DFT results

Calculations on CdHg4SeTe4 (space group #160) (+4.5% biaxial strain in the (11-20) plane, other dimensions held) with Stillinger-Weber (force field) (remark: without LO-TO splitting) yield a top zone-centre optical mode of 203 cm-1.
In the lab, CdGeP2 (I-42d) shows a volume of 22.15 Å³/atom (diffraction). With r2SCAN, we obtain for cadmium germanium phosphide (CdGeP2) (space group #115) an average volume per atom of 22.5 Å³ per atom.
Calculations on TiVTa2O8 (space group #44) with r2SCAN yield a ρ of 7.295 g/cm³, an average nearest-neighbor distance ⟨dNN⟩ of 1.976 Å, a cell parameter a of 6.652 Å, a unit-cell edge length b of 6.655 Å, a c-axis length of 6.055 Å and an average bond length from Ti to its 6 closest atoms of 1.996 Å.
With PBEsol, we obtain for BaZnIn (space group #12) a formation energy from the elements of -0.34 eV/atom.
With PBEsol, we obtain for Pb3CdSnS5 (space group R3m) (+1% uniaxial strain along [0001]) a strain energy of 0.429 meV per atom and a longitudinal stress in uniaxial tension (+) or compression (−) of 0.578 GPa.
With PBEsol, we obtain for Sr2AuP (space group #225) a formation energy from the elements of -0.89 eV/atom.
Calculations on Hf2Cr3Mn (space group #166) with MACE-MPA-0 (machine-learned potential) yield an average volume per atom of 15.0 Å³ per atom.
With PBEsol, we obtain for HfNb2TaC4 (space group #25) (remark: without LO-TO splitting) a top zone-centre optical mode of 661 cm-1.
With PBEsol, we obtain for Mg2Zn2S3Te (space group #38) (at 3 GPa) (remark: without LO-TO splitting) a top zone-centre optical mode of 411 cm-1.
Calculations on ordered WGe0.5Si1.5 (space group #123) with BEEF-vdW yield a formation energy from the elements of -0.18 eV/atom.
Calculations on Ta2W2Nb (space group #12) with HSE06 yield an average DOS within approximately ±0.2 eV of the Fermi level of 0.744 states/eV per atom.
Calculations on Zr4Pd4Li3Ag (space group #44) with PET-OMat-S (machine-learned potential) yield a ΘD (elastic) of 266.2 K.